Calculated properties

Within DFT-PBE, Mg₂TiGeO₆ (R3) (+1% biaxial strain in the (0001) plane) is found to have a length of lattice vector a of 5.113 Å, a cell length c of 13.84 Å, a mass per unit volume of 4.215 g cm⁻³, a mean nearest-neighbor separation of 1.927 Å, a shortest Mg–neighbor distance in the first coordination shell of 2.067 Å and a maximum first-shell Mg–neighbour separation r_max of 2.206 Å.
As measured, AgCuO2 (C2/m) has a = 6.062, b = 2.802, c = 5.859 Å (powder X-ray diffraction, on the paper's own axes). AgCuO₂ (C2/m) was studied in DFT-PBE (remark: doubtful), where its length of lattice vector a equals 6.556 Å.
Within DFT-PBE, Li₄Mg₂PbSn (R-3m) (+1.5% uniaxial strain along [0001]) is found to have a length of lattice vector a of 4.768 Å, a cell length c of 23.74 Å, a mass per unit volume of 4.288 g cm⁻³, a mean nearest-neighbor separation of 2.919 Å, a shortest Li–neighbor distance in the first coordination shell of 2.912 Å and a maximum first-shell Li–neighbour separation r_max of 3.006 Å.
Within DFT-PBE, SmCoSn₂ (Cmcm) is found to have a length of lattice vector a of 4.483 Å, a b lattice parameter of 16.89 Å and a cell length c of 9.412 Å.
Within DFT-PBE, InGaCuO₄ (R3m) (+1.5% uniaxial strain along [11-20]) is found to have a length of lattice vector a of 3.419 Å, a cell length c of 24.80 Å, a mass per unit volume of 6.121 g cm⁻³, a mean nearest-neighbor separation of 1.994 Å, a shortest Cu–neighbor distance in the first coordination shell of 1.987 Å and a maximum first-shell Cu–neighbour separation r_max of 2.149 Å.
Within DFT-PBE, In2GaAlAs4 (Pm) (+3% biaxial strain in the (100) plane) is found to have a length of lattice vector a of 6.844 Å, a b lattice parameter of 4.334 Å, a cell length c of 7.491 Å, a mass per unit volume of 4.678 g cm⁻³, a mean nearest-neighbor separation of 2.565 Å and a shortest Al–neighbor distance in the first coordination shell of 2.491 Å.
Ti₂Nb₃Mo₃ (Pmm2) was studied in DFT-r2SCAN, where its length of lattice vector a equals 4.441 Å, its b lattice parameter equals 4.647 Å, its cell length c equals 6.450 Å, its mass per unit volume equals 8.263 g cm⁻³, its mean nearest-neighbor separation equals 2.731 Å and its shortest Nb–neighbor distance in the first coordination shell equals 2.708 Å.
Within DFT-PBEsol, Mn₂Cu₂GeSb (Pmm2) (+1% biaxial strain in the (100) plane) is found to have a length of lattice vector a of 3.695 Å, a b lattice parameter of 3.872 Å, a cell length c of 6.213 Å, a mass per unit volume of 8.057 g cm⁻³, a mean nearest-neighbor separation of 2.531 Å and a shortest Cu–neighbor distance in the first coordination shell of 2.513 Å.
Cs₂AuBiBr₆ (P4/mmm) (at 1 GPa) was studied in DFT-PBEsol, where its length of lattice vector a equals 5.538 Å, its cell length c equals 11.26 Å, its mass per unit volume equals 5.538 g cm⁻³, its mean nearest-neighbor separation equals 2.956 Å, its shortest Au–neighbor distance in the first coordination shell equals 2.769 Å and its maximum first-shell Au–neighbour separation r_max equals 2.802 Å.
Within DFT-PBE, GeSi5N8 (Pm) (-1% uniaxial strain along [100]) is found to have a length of lattice vector a of 7.640 Å, a b lattice parameter of 2.958 Å, a cell length c of 7.747 Å, a mass per unit volume of 3.540 g cm⁻³, a mean nearest-neighbor separation of 1.747 Å and a shortest N–neighbor distance in the first coordination shell of 1.725 Å.
HfZr₂Nb₂C₂N₃ (Imm2) (+2.4% uniaxial strain along [100]) was studied in DFT-PBEsol, where its length of lattice vector a equals 3.269 Å, its b lattice parameter equals 4.494 Å, its cell length c equals 15.82 Å, its mass per unit volume equals 8.756 g cm⁻³, its mean nearest-neighbor separation equals 2.232 Å and its shortest C–neighbor distance in the first coordination shell equals 2.196 Å.
RuMo4 (I4/mmm) (at 3 GPa) was studied in DFT-PBE, where its length of lattice vector a equals 2.700 Å, its cell length c equals 21.23 Å, its mass per unit volume equals 10.41 g cm⁻³ and its mean nearest-neighbor separation equals 2.700 Å.
In the lab, unstrained Cs3CoBr5 (tetragonal, I4/mcm) shows a = 9.62, c = 15.16 Å. Within DFT-PBE, Cs₃CoBr₅ (I4/mcm) (-2% biaxial strain in the (001) plane) is found to have a length of lattice vector a of 9.695 Å, a cell length c of 15.60 Å, a mass per unit volume of 3.884 g cm⁻³, a mean nearest-neighbor separation of 2.976 Å, a shortest Co–neighbor distance in the first coordination shell of 2.400 Å and a maximum first-shell Co–neighbour separation r_max of 2.400 Å.
ordered Ba₀.₅Sr₀.₅MnO₃ (P-6m2) (+2.4% uniaxial strain along [1-100]) was studied in DFT-r2SCAN (remark: not the ground state), where its length of lattice vector a equals 5.678 Å, its cell length c equals 4.854 Å, its mass per unit volume equals 5.366 g cm⁻³, its mean nearest-neighbor separation equals 2.077 Å, its shortest Mn–neighbor distance in the first coordination shell equals 1.899 Å and its maximum first-shell Mn–neighbour separation r_max equals 1.907 Å.
Within DFT-PBE, ordered In₀.₅Ga₀.₂₅Al₀.₂₅P (P3m1) (P3m1 order with 20% unlike pairs) is found to have a length of lattice vector a of 4.039 Å, a cell length c of 13.33 Å, a mass per unit volume of 3.969 g cm⁻³ and a mean nearest-neighbor separation of 2.448 Å.
Within DFT (LDA), DyY (P-6m2) is found to have a length of lattice vector a of 3.479 Å, a cell length c of 5.501 Å, a mass per unit volume of 7.242 g cm⁻³ and a mean nearest-neighbor separation of 3.406 Å.
Ni₂GaBi (Pmn2₁) (+0.8% biaxial strain in the (001) plane) was studied in DFT-PBE, where its length of lattice vector a equals 4.080 Å, its b lattice parameter equals 6.278 Å, its cell length c equals 5.135 Å, its mass per unit volume equals 10.00 g cm⁻³, its mean nearest-neighbor separation equals 2.541 Å and its shortest Ni–neighbor distance in the first coordination shell equals 2.460 Å.
Sn₂Si₂CGe₃ (Amm2) was studied in DFT-PBEsol, where its length of lattice vector a equals 3.940 Å, its b lattice parameter equals 7.746 Å, its cell length c equals 11.17 Å, its mass per unit volume equals 5.100 g cm⁻³ and its mean nearest-neighbor separation equals 2.259 Å.
Within DFT-PBEsol, ordered Ge₀.₂₅Si₀.₇₅O₂ (C2) is found to have a length of lattice vector a of 7.081 Å, a b lattice parameter of 7.072 Å, a cell length c of 6.973 Å, a mass per unit volume of 2.709 g cm⁻³, a mean nearest-neighbor separation of 1.644 Å and a conventional unit cell angle β of 90.28 deg.
TiWNa₂S₄ (P3m1) (at 1 GPa) was studied in DFT-PBE, where its length of lattice vector a equals 3.349 Å, its cell length c equals 15.50 Å, its mass per unit volume equals 4.476 g cm⁻³, its mean nearest-neighbor separation equals 2.508 Å and its mean distance between the Na site and its first-shell neighbors equals 2.695 Å.
When unstrained BaZrO3 (Pm-3m) is measured, the density is 6.26 g/cm³ (pycnometry). When unstrained BaZrO3 (cubic perovskite, Pm-3m) is measured, a = 4.193 Å. Within DFT-PBEsol, cubic BaZrO3 (Pm-3m) (-1.2% uniaxial strain along [111]) is found to have a length of lattice vector a of 4.183 Å, a mass per unit volume of 6.274 g cm⁻³, a mean nearest-neighbor separation of 2.262 Å, a shortest Zr–neighbor distance in the first coordination shell of 2.092 Å, a maximum first-shell Zr–neighbour separation r_max of 2.092 Å and an average transverse strain of 0.331 %.
Within DFT-PBE, ordered Na₀.₅Li₀.₅IrO₂ (P2/m) (+1.2% biaxial strain in the (010) plane) is found to have a length of lattice vector a of 5.254 Å, a b lattice parameter of 3.201 Å, a cell length c of 5.654 Å, a mass per unit volume of 8.954 g cm⁻³, a mean nearest-neighbor separation of 2.163 Å and a shortest Ir–neighbor distance in the first coordination shell of 2.085 Å.
ordered In₀.₇₅Ga₀.₂₅Te (I422) (-2.4% uniaxial strain along [001]) was studied in DFT-PBEsol, where its length of lattice vector a equals 8.251 Å, its cell length c equals 6.853 Å, its mass per unit volume equals 6.582 g cm⁻³, its mean nearest-neighbor separation equals 2.973 Å, its shortest Ga–neighbor distance in the first coordination shell equals 3.426 Å and its maximum first-shell Ga–neighbour separation r_max equals 3.450 Å.
WMoO6 (Pm) (+2.4% biaxial strain in the (001) plane) was studied in rev-vdW-DF2, where its length of lattice vector a equals 3.934 Å, its b lattice parameter equals 3.829 Å, its cell length c equals 7.067 Å, its mass per unit volume equals 6.046 g cm⁻³, its mean nearest-neighbor separation equals 1.793 Å and its shortest Mo–neighbor distance in the first coordination shell equals 1.680 Å.
In experiments on Sr2FeO3F (P4/nmm), a = 3.854, c = 13.147 Å (diffraction). Within DFT-PBEsol, Sr₂FeO₃F (P4/nmm) (no spin) is found to have a length of lattice vector a of 3.720 Å, a cell length c of 13.10 Å, a mass per unit volume of 5.463 g cm⁻³ and a mean nearest-neighbor separation of 2.140 Å.
Within DFT-PBE, a sheet of HgSiCSe is found to have a length of lattice vector a of 3.845 Å, a mean nearest-neighbor separation of 2.084 Å, a distance between the outermost atomic planes of 3.290 Å, a shortest Hg–neighbor distance in the first coordination shell of 2.243 Å and a maximum first-shell Hg–neighbour separation r_max of 2.243 Å.
Zr₂CN (R-3m) was studied in DFT-PBE, where its length of lattice vector a equals 3.291 Å, its cell length c equals 16.15 Å, its mass per unit volume equals 6.857 g cm⁻³ and its mean nearest-neighbor separation equals 2.324 Å.
SrAg4PSb (R3m) (-3% biaxial strain in the (0001) plane) was studied in DFT-PBEsol, where its length of lattice vector a equals 4.413 Å, its cell length c equals 25.07 Å, its mass per unit volume equals 7.915 g cm⁻³, its mean nearest-neighbor separation equals 2.703 Å, its shortest Sr–neighbor distance in the first coordination shell equals 3.125 Å and its maximum first-shell Sr–neighbour separation r_max equals 3.956 Å.
ordered W₀.₅Mo₀.₅N (C2/m) (+2.4% uniaxial strain along [010]) was studied in DFT-PBEsol, where its length of lattice vector a equals 12.34 Å, its b lattice parameter equals 2.898 Å, its cell length c equals 7.475 Å, its mass per unit volume equals 12.77 g cm⁻³, its mean nearest-neighbor separation equals 2.163 Å and its shortest W–neighbor distance in the first coordination shell equals 2.156 Å.
Zr3CN2 (Immm) (+2% uniaxial strain along [001]) was studied in DFT-PBEsol, where its length of lattice vector a equals 3.223 Å, its b lattice parameter equals 4.569 Å, its cell length c equals 9.930 Å, its mass per unit volume equals 7.124 g cm⁻³, its mean nearest-neighbor separation equals 2.284 Å and its shortest N–neighbor distance in the first coordination shell equals 2.284 Å.
In the lab, unstrained WS2 (3R, R3m) shows a = 3.149, c = 18.434 Å and a density of 7.73 g/cm³. Within PBE+D3(BJ), 3R-WS₂ (-0.75% biaxial strain in the (0001) plane) is found to have a length of lattice vector a of 3.133 Å, a cell length c of 18.18 Å, a mass per unit volume of 7.993 g cm⁻³, a mean nearest-neighbor separation of 2.403 Å, a shortest W–neighbor distance in the first coordination shell of 2.402 Å and a maximum first-shell W–neighbour separation r_max of 2.403 Å.
When Au2Bi (maldonite, Fd-3m) at ambient pressure is measured, the density is 15.891 g/cm³ (X-ray density). Within DFT-PBEsol, Au₂Bi (P6₃/mmc) (at 1.5 GPa) is found to have a length of lattice vector a of 5.039 Å, a cell length c of 5.739 Å, a mass per unit volume of 15.87 g cm⁻³, a mean nearest-neighbor separation of 2.870 Å, a shortest Au–neighbor distance in the first coordination shell of 2.870 Å and a maximum first-shell Au–neighbour separation r_max of 3.244 Å.